At the r²SCAN level, Li2TaO3 in C2/m shows a theoretical smallest direct gap of 1.188 eV.
According to HSE06+D3(BJ), a 2D sheet of trigonal Hf<sub>3</sub>S<sub>2</sub>SeTe<sub>3</sub> in P31m, trigonal (thickness 1 layer) has a theoretical smallest direct gap of 1.268 eV.
According to BEEF-vdW, the monoclinic In<sub>2</sub>AlBSb<sub>4</sub>(010) surface in Cm, monoclinic (thickness t = 10.7 Å) has a theoretical smallest direct gap of 0.467 eV.
According to PBEsol, the (100) surface of CdHg2ZnS4 in I-42m (5.7 Å film) has a theoretical smallest direct gap of 1.313 eV.
At the HSE06 level, trigonal Na<sub>3</sub>Bi in P-3c1, trigonal shows a theoretical smallest direct gap of 0.186 eV. When Na3Bi (P63/mmc) is measured, the band gap is 0.3 eV (film, 2 layers, 5 K, scanning tunnelling spectroscopy).
According to HSE06+D3, a 2D sheet of monoclinic Sc<sub>2</sub>BiSbTe<sub>6</sub> in Pm, monoclinic (thickness 1 layer) has a theoretical smallest direct gap of 1.594 eV.
According to GW (G₀W₀@r2SCAN), cubic KHgTlTe in F-43m, cubic has a theoretical smallest direct gap of 1.813 eV.
At the SOGGA level, a 2D sheet of monoclinic Bi<sub>2</sub>In<sub>2</sub>Sb<sub>2</sub>Te<sub>9</sub> in C2/m, monoclinic (thickness 1 layer) shows a theoretical smallest direct gap of 0.705 eV.
At the HISS+SOC level, the trigonal HgBiAs(11-20) surface in P3m1, trigonal (thickness t = 4.1 Å) shows a theoretical smallest direct gap of 0.772 eV.
At the PBEsol level, the monoclinic Hg<sub>3</sub>SSe<sub>2</sub>(010) surface in Cc, monoclinic (thickness t = 12.8 Å) shows a theoretical smallest direct gap of 0.265 eV.
According to HISS, the rhombohedral ordered CdSe<sub>0.75</sub>Te<sub>0.25</sub>(11-20) surface in R3m, rhombohedral (thickness t = 8.7 Å) has a theoretical smallest direct gap of 2.439 eV.
At the WC level, the trigonal Cs<sub>3</sub>RbNa<sub>2</sub>As<sub>2</sub>(11-20) surface in P3m1, trigonal (thickness t = 10.8 Å) shows a theoretical smallest direct gap of 0.332 eV.